Simulation summary

* CaPd6Sn [P-6m2]: r2SCAN plasma frequency 2.94 eV, rms Fermi velocity 4.62 ×10⁵ m/s, resistivity times mean free path 28.9 ×10⁻¹⁶ Ω m², lowest plasma frequency 2.68 eV, highest plasma frequency 3.38 eV, resistivity times mean free path along best axis 21.9 ×10⁻¹⁶ Ω m²
* Sc3Co4P4 [Immm]: r2SCAN plasma frequency 1.62 eV, rms Fermi velocity 1.91 ×10⁵ m/s, resistivity times mean free path 39.3 ×10⁻¹⁶ Ω m², lowest plasma frequency 0.78 eV, highest plasma frequency 2.11 eV, resistivity times mean free path along best axis 25.7 ×10⁻¹⁶ Ω m²
* orthorhombic Cr$_6$V$_5$Ti [Immm]: r2SCAN plasma frequency 4.74 eV, rms Fermi velocity 3.37 ×10⁵ m/s, resistivity times mean free path 8.68 ×10⁻¹⁶ Ω m², lowest plasma frequency 4.20 eV, highest plasma frequency 5.19 eV, resistivity times mean free path along best axis 6.92 ×10⁻¹⁶ Ω m²
* monoclinic BiRuAs [P2$_1$/c]: r2SCAN plasma frequency 2.50 eV, rms Fermi velocity 3.31 ×10⁵ m/s, resistivity times mean free path 28.2 ×10⁻¹⁶ Ω m², lowest plasma frequency 1.98 eV, highest plasma frequency 2.82 eV, resistivity times mean free path along best axis 23.0 ×10⁻¹⁶ Ω m²
* rhombohedral NbTi$_4$C$_3$N$_2$ [R$\bar{3}$m]: r2SCAN plasma frequency 5.14 eV, rms Fermi velocity 6.00 ×10⁵ m/s, resistivity times mean free path 11.9 ×10⁻¹⁶ Ω m², lowest plasma frequency 3.89 eV, highest plasma frequency 5.67 eV, resistivity times mean free path along best axis 10.1 ×10⁻¹⁶ Ω m²
* monoclinic AlCuLa [P2$_1$/c]: r2SCAN plasma frequency 2.60 eV, rms Fermi velocity 2.75 ×10⁵ m/s, resistivity times mean free path 22.0 ×10⁻¹⁶ Ω m², lowest plasma frequency 2.37 eV, highest plasma frequency 2.98 eV, resistivity times mean free path along best axis 17.6 ×10⁻¹⁶ Ω m²
* monoclinic Pt$_5$Mn [C2/m]: r2SCAN plasma frequency 4.87 eV, rms Fermi velocity 3.58 ×10⁵ m/s, resistivity times mean free path 8.92 ×10⁻¹⁶ Ω m², lowest plasma frequency 3.70 eV, highest plasma frequency 5.59 eV, resistivity times mean free path along best axis 6.97 ×10⁻¹⁶ Ω m²
* tetragonal Zn$_3$Pd$_2$Hf [P4mm]: r2SCAN plasma frequency 4.85 eV, rms Fermi velocity 5.60 ×10⁵ m/s, resistivity times mean free path 12.7 ×10⁻¹⁶ Ω m², lowest plasma frequency 3.87 eV, highest plasma frequency 5.27 eV, resistivity times mean free path along best axis 10.6 ×10⁻¹⁶ Ω m²
* tetragonal Ni$_9$TaTi$_2$ [P4/mmm]: r2SCAN plasma frequency 2.89 eV, rms Fermi velocity 2.09 ×10⁵ m/s, resistivity times mean free path 14.6 ×10⁻¹⁶ Ω m², lowest plasma frequency 2.72 eV, highest plasma frequency 2.97 eV, resistivity times mean free path along best axis 13.4 ×10⁻¹⁶ Ω m²
* Ni5Zn4Ga [P4/mmm]: r2SCAN plasma frequency 5.96 eV, rms Fermi velocity 6.38 ×10⁵ m/s, resistivity times mean free path 10.1 ×10⁻¹⁶ Ω m², lowest plasma frequency 5.09 eV, highest plasma frequency 7.40 eV, resistivity times mean free path along best axis 7.55 ×10⁻¹⁶ Ω m²
* orthorhombic platinum diselenide [Cmcm]: r2SCAN plasma frequency 5.85 eV, rms Fermi velocity 9.48 ×10⁵ m/s, resistivity times mean free path 14.3 ×10⁻¹⁶ Ω m², lowest plasma frequency 1.43 eV, highest plasma frequency 9.91 eV, resistivity times mean free path along best axis 5.08 ×10⁻¹⁶ Ω m² [experiment: PtSe2 (P-3m1): plasma energy = 1.09 eV (in the basal plane, 10 K, Drude-Lorentz fit to infrared conductivity)]
* cubic Ru$_2$WMg [Fm$\bar{3}$m]: r2SCAN plasma frequency 2.24 eV, rms Fermi velocity 5.18 ×10⁵ m/s, resistivity times mean free path 53.5 ×10⁻¹⁶ Ω m²
* tetragonal Sc$_3$Te [P4/mmm]: r2SCAN plasma frequency 2.91 eV, rms Fermi velocity 2.92 ×10⁵ m/s, resistivity times mean free path 19.5 ×10⁻¹⁶ Ω m², lowest plasma frequency 2.52 eV, highest plasma frequency 3.55 eV, resistivity times mean free path along best axis 14.2 ×10⁻¹⁶ Ω m²
* cubic RhFe$_4$Ti [F$\bar{4}$3m]: r2SCAN plasma frequency 3.20 eV, rms Fermi velocity 2.46 ×10⁵ m/s, resistivity times mean free path 14.3 ×10⁻¹⁶ Ω m², spin polarisation of current 31 %
* AlB2-type titanium diboride [P6/mmm]: r2SCAN plasma frequency 3.69 eV, rms Fermi velocity 5.78 ×10⁵ m/s, resistivity times mean free path 23.0 ×10⁻¹⁶ Ω m², lowest plasma frequency 3.59 eV, highest plasma frequency 3.74 eV, resistivity times mean free path along best axis 21.6 ×10⁻¹⁶ Ω m²
* hexagonal Ga$_3$RhY$_8$ [P6$_3$mc]: r2SCAN plasma frequency 0.25 eV, rms Fermi velocity 1.52 ×10⁵ m/s, lowest plasma frequency 0.25 eV, highest plasma frequency 0.26 eV
* tetragonal InNiNb [I4mm]: r2SCAN plasma frequency 4.22 eV, rms Fermi velocity 3.70 ×10⁵ m/s, resistivity times mean free path 11.7 ×10⁻¹⁶ Ω m², lowest plasma frequency 4.14 eV, highest plasma frequency 4.37 eV, resistivity times mean free path along best axis 11.2 ×10⁻¹⁶ Ω m²
* monoclinic MoWTa$_3$ [C2/m]: r2SCAN plasma frequency 5.93 eV, rms Fermi velocity 5.52 ×10⁵ m/s, resistivity times mean free path 8.46 ×10⁻¹⁶ Ω m², lowest plasma frequency 5.54 eV, highest plasma frequency 6.32 eV, resistivity times mean free path along best axis 7.60 ×10⁻¹⁶ Ω m²
* Cu2V6O15 [P-1]: r2SCAN+U plasma frequency 1.05 eV, rms Fermi velocity 1.87 ×10⁵ m/s, resistivity times mean free path 92.4 ×10⁻¹⁶ Ω m², lowest plasma frequency 0.22 eV, highest plasma frequency 1.78 eV, resistivity times mean free path along best axis 33.2 ×10⁻¹⁶ Ω m²
* YSb2 [C2/m]: r2SCAN+rVV10 plasma frequency 4.24 eV, rms Fermi velocity 8.29 ×10⁵ m/s, resistivity times mean free path 26.5 ×10⁻¹⁶ Ω m², lowest plasma frequency 1.64 eV, highest plasma frequency 5.51 eV, resistivity times mean free path along best axis 16.7 ×10⁻¹⁶ Ω m²
* Gd3Co3Ga [Cmcm]: r2SCAN plasma frequency 2.65 eV, rms Fermi velocity 2.82 ×10⁵ m/s, resistivity times mean free path 22.0 ×10⁻¹⁶ Ω m², lowest plasma frequency 2.25 eV, highest plasma frequency 3.31 eV, resistivity times mean free path along best axis 14.7 ×10⁻¹⁶ Ω m²
* rhombohedral Zn$_{15}$Ag$_2$Y$_2$ [R$\bar{3}$m]: r2SCAN plasma frequency 4.25 eV, rms Fermi velocity 5.63 ×10⁵ m/s, resistivity times mean free path 16.6 ×10⁻¹⁶ Ω m², lowest plasma frequency 3.93 eV, highest plasma frequency 4.83 eV, resistivity times mean free path along best axis 13.0 ×10⁻¹⁶ Ω m²
* tetragonal NiZnCu$_2$Te$_4$ [I$\bar{4}$2m]: r2SCAN+rVV10 plasma frequency 2.92 eV, rms Fermi velocity 3.53 ×10⁵ m/s, resistivity times mean free path 23.0 ×10⁻¹⁶ Ω m², lowest plasma frequency 2.77 eV, highest plasma frequency 3.21 eV, resistivity times mean free path along best axis 19.9 ×10⁻¹⁶ Ω m²
* Nb3P [I-4]: r2SCAN plasma frequency 1.69 eV, rms Fermi velocity 1.65 ×10⁵ m/s, resistivity times mean free path 30.6 ×10⁻¹⁶ Ω m², lowest plasma frequency 1.63 eV, highest plasma frequency 1.79 eV, resistivity times mean free path along best axis 27.4 ×10⁻¹⁶ Ω m²